| compound | symmetry | case | method | remark | result | experimental value |
|---|---|---|---|---|---|---|
| CuGa7 | Fm-3m | on the lattice of AgGa7 | HSE12 | - | calculated band gap 0.00 eV | - |
| ZrSiO4 | I41/amd | +2% biaxial strain in the (110) plane | r2SCAN meta-GGA | - | volume 11.1 Å³ per atom | unstrained ZrSiO4 (I41/amd): volume = 10.94 Å³/atom (diffraction) |
| GeHgSb2 | R-3m, no. 166 | - | PET-OMat-S (machine-learned potential) | - | lowest optical phonon at the zone centre (negative if imaginary) 59.75 cm⁻¹ | - |
| Zr2SnS2Se4 | P3m1 | -1.2% uniaxial strain along [11-20] | r²SCAN+rVV10 | - | calculated band gap 0.42 eV | - |
| N2OSr3Zn | P4/mmm, no. 123 | - | LAK | doubtful | mean electron effective mass 0.56 electron masses | - |
| Cu5In | P-62m | - | AM05 | - | formation energy 0.02 eV per atom | - |
| IrMo2Nb | Ama2, no. 40 | - | DFT (PBEsol) | - | elastic Debye temperature 404.0 K | - |
| AgCsMgTe2 | Cmme, no. 67 | - | r2SCAN meta-GGA | - | calculated smallest direct gap 2.803 eV | - |
| Cs2LiNaSeTe | I212121, no. 24 | - | DFT (PBEsol) | - | bulk modulus 18 GPa | - |
| GeO2 | I41/amd | - | r2SCAN meta-GGA | - | energy relative to the P21/c structure 9.25 meV/atom | - |
| IrNb3Pt2 | P4/mmm, no. 123 | - | DFT (PBEsol) | - | density of states within about 0.2 eV of the Fermi level 0.656 states/eV per atom; shear modulus (Hill average) 128.2 GPa; Young's modulus (Hill average) 331.1 GPa; elastic constant C11 486.1 GPa; elastic constant C12 115.2 GPa; elastic constant C13 176.2 GPa | - |
| AlGaIn4P4Sb2 | P1, no. 1 | - | TASK | - | calculated band gap 1.06 eV | - |
| AsB2Sb | P-4m2, no. 115 | [001] axis strained by -2.25%, remaining dimensions unchanged | DFT (PBEsol) | - | energy relative to the unstrained cell 5.881 meV/atom; uniaxial stress, positive in tension -5.319 GPa | - |
| Ni3Si3Ti2Zr | P3m1, no. 156 | (0001) in-plane biaxial strain of -1.5% | TASK | - | calculated smallest direct gap 1.311 eV | - |
| SrCu2O4 | Pmna | on the lattice of CaCu2O4 | DD-r²SCANH | - | calculated band gap 2.60 eV | - |
| MgIn2PbCl6 | R3 | - | HSE06 hybrid DFT | - | bulk modulus 21 GPa | - |
| BiBrCa4Te2 | I4/mmm, no. 139 | at a pressure of 1 GPa | HSE06 hybrid DFT | - | lattice constant a 6.293 Å; lattice constant c 12.74 Å; density 4.636 g/cm³; mean distance to the nearest neighbour 3.124 Å; shortest distance from Br to its first shell of neighbours 3.146 Å; longest distance from Br to its first shell of neighbours 3.284 Å | - |
| Pd3Rh2 | I4/mmm, no. 139 | - | r2SCAN meta-GGA | without LO-TO splitting | highest zone-center phonon frequency 222 cm⁻¹ | - |
| AlHfZr6 | P-6m2, no. 187 | - | rev-vdW-DF2 | - | formation energy -0.12 eV per atom | - |
| GaInLi2Se4 | I-4, no. 82 | at a pressure of 6 GPa | DFT (PBEsol) | - | lowest optical phonon at the zone centre (negative if imaginary) 43.35 cm⁻¹; mean electronic relative permittivity 6.290; long-wavelength refractive index (mean over directions) 2.508; birefringence (extraordinary less ordinary index) 0.052 | - |
| F2H4P2Sn | C2/m, no. 12 | (001) in-plane biaxial strain of -1% | rVV10 | - | energy relative to the unstrained cell 0.572 meV/atom; mean in-plane stress, positive in tension -0.644 GPa | - |
| Ta3W2Zr | P4/mmm, no. 123 | +1% strain applied along the [001] axis | r2SCAN meta-GGA | without LO-TO splitting | highest zone-center phonon frequency 184 cm⁻¹ | - |
| B2 NiMn | Pm-3m | +3% uniaxial strain along [001] | DFT-LDA | - | net magnetic moment 2.13 μB per atom | - |
| CuLaSr2 | P4mm, no. 99 | - | PET-OMat-S (machine-learned potential) | without LO-TO splitting | highest zone-center phonon frequency 104 cm⁻¹ | - |
| CuMgZn2 | Cmmm, no. 65 | - | DFT (PBEsol) | doubtful: it relaxed to a cell whose proportions differ from the given one's by over 8% | resistivity times mean free path, ρλ (in the basal plane) 7.180 10⁻¹⁶ Ω m²; resistivity times mean free path, ρλ (along c) 8.115 10⁻¹⁶ Ω m² | - |
| AlCr6Ge | Pm-3, no. 200 | - | HSE06 hybrid DFT | without LO-TO splitting | highest zone-center phonon frequency 439 cm⁻¹ | - |
| SrPbTeO6 | P312 | +4.5% shear strain between [0001] and [11-20] | r2SCAN meta-GGA | without LO-TO splitting | highest zone-center phonon frequency 677 cm⁻¹ | - |
| Cd4SeTe4Zn | I-4m2, no. 119 | (001) in-plane biaxial strain of -1.5% | DFT-LDA | - | calculated smallest direct gap 0.632 eV | - |
| SeTeZr | P-3m1, no. 164 | - | GW (G0W0 from PBE) | - | density of states within about 0.2 eV of the Fermi level 0.181 states/eV per atom | - |
| F4InY | C2/c, no. 15 | in the ScInF4 lattice | r2SCAN meta-GGA | - | lowest optical phonon at the zone centre (negative if imaginary) 27.83 cm⁻¹; mean electronic relative permittivity 3.227; long-wavelength refractive index (mean over directions) 1.796 | - |
| Al8HfZr3 | P3m1, no. 156 | - | AM05 | doubtful: it includes the strain energy of another functional's geometry | formation energy -0.53 eV per atom | - |
| AlGa3N4 | R3m, no. 160 | - | PBE0 | - | calculated band gap 4.16 eV | AlGa3N4 (alloy, P63mc): band gap = 3.95 eV (film, 106 nm, 300 K, spectroscopic ellipsometry) |